Computed values

1. matlockite-type SrFBr [P4/nmm], (100) surface, 10.4 Å film: PBE0@PBE calculated E_g (direct) 6.004 eV
2. chalcostibite copper antimony disulfide: PBE+D3 calculated E_g (direct) 0.792 eV [lab value: smallest direct gap = 1.41 eV (orthorhombic chalcostibite, powder, UV-VIS-NIR diffuse reflectance)]
3. strontiofluorite (strontium fluoride): rev-vdW-DF2 calculated E_g (direct) 6.633 eV
4. Pb₃SSe₂(010) surface [Immm, orthorhombic], 6.0 Å slab: PBE0@PBE calculated E_g (direct) 2.684 eV
5. ordered Hg₀.₂₅Mg₀.₇₅S₀.₅Se₀.₅(11-20) surface [P3m1, trigonal], 6.2 Å slab: r2SCAN meta-GGA calculated E_g (direct) 2.477 eV
6. zinc silicon nitride(11-20) surface [R3m, rhombohedral], 4.6 Å slab: DFT (PBEsol) calculated E_g (direct) 1.444 eV
7. ordered Si₀.₅Ge₀.₂₅Sn₀.₂₅(11-20) surface [P3m1, trigonal], H-terminated 8.2 Å slab: DFT-LDA calculated E_g (direct) 1.646 eV
8. Lu2Si2O7 [C2/m], (110) surface, 5.3 Å film: DFT (PBE) calculated E_g (direct) 3.616 eV [lab value: bulk Lu2Si2O7 (C2/m): optical gap = 7.15 eV (10 K, exciton peak in synchrotron VUV luminescence excitation)]
9. SnZnTe₂ [R3m, rhombohedral], 2D sheet, 2L: PBE0@PBE calculated E_g (direct) 1.741 eV
10. Ge₂N₂O(010) surface [Cmc2₁, orthorhombic], 8.8 Å slab: HSE06@PBE calculated E_g (direct) 2.776 eV
11. ordered In₀.₅Ga₀.₅Se [P-3m1, trigonal], 2D sheet, 4L: HSE06@PBE calculated E_g (direct) 1.363 eV
12. BiSbI₆ [R3, rhombohedral], 2D sheet, 1 monolayer: HSE06@PBE calculated E_g (direct) 3.083 eV
13. PbS, (110) film, about 8 Å thick, with Sn for the outermost Pb: HSE06 hybrid DFT calculated E_g (direct) 1.838 eV
14. Al₂Si₂O₇, (001) surface slab, approximately 9 Å thick, indexed in the ordered unit cell, with Sc on the outermost Al sites: HSE06 hybrid DFT calculated E_g (direct) 3.198 eV
15. Al₄BiAs₂Sb(11-20) surface [R3m, rhombohedral], 6.4 Å slab: DFT (PBE) (remark: doubtful: the gap is so narrow that the bands may be crossed or inverted) calculated E_g (direct) 0.034 eV
16. Sn3S4Se2 [C2/m], sheet, 2 layers: HSE06@PBE calculated E_g (direct) 1.548 eV
17. ordered In₀.₅Ga₀.₅P(11-20) surface [P3m1, trigonal], 4.0 Å slab: DFT (PBEsol) calculated E_g (direct) 1.898 eV [lab value: bulk In0.5Ga0.5P (alloy, F-43m): band gap = 1.92 eV (298 K, totally disordered alloy, near 1:1 Ga:In)]
18. monoclinic gallium telluride, 2D sheet, 1 monolayer: HSE06@PBE calculated E_g (direct) 2.107 eV [lab value: GaTe (C2/m): band gap = 1.67 eV (nanostructure, 4 layers, room-temperature photoluminescence peak)]
19. indium monosulfide [P6₃/mmc, hexagonal], 2D sheet, 2L: DFT-LDA calculated E_g (direct) 1.294 eV [lab value: bulk InS (β, orthorhombic): smallest direct gap = 2.58 eV]
20. silver copper sulfide(100) surface [Cmcm, orthorhombic], 7.8 Å slab: DFT (PBEsol) calculated E_g (direct) 1.564 eV [lab value: bulk AgCuS (room-temperature orthorhombic (beta), Cmc21): band gap = 0.9 eV (optical diffuse reflectance)]
21. GaAlN2 [Pmn21], (100) surface, 4.7 Å film: HSE06@PBE calculated E_g (direct) 2.893 eV
22. Ta2O5 [Cmmm], (010) surface, 19.5 Å film: HSE03 calculated E_g (direct) 3.166 eV [lab value: bulk Ta2O5 (Amm2): band gap = 4.0 eV (powder, diffuse reflectance)]
23. Os₂P₂NCl(010) surface [Pc, monoclinic], 5.6 Å slab: HSE06@PBE calculated E_g (direct) 1.193 eV
24. Al2GeSiO7 [Cm], (010) surface, 3.9 Å film: HSE06@PBE calculated E_g (direct) 2.953 eV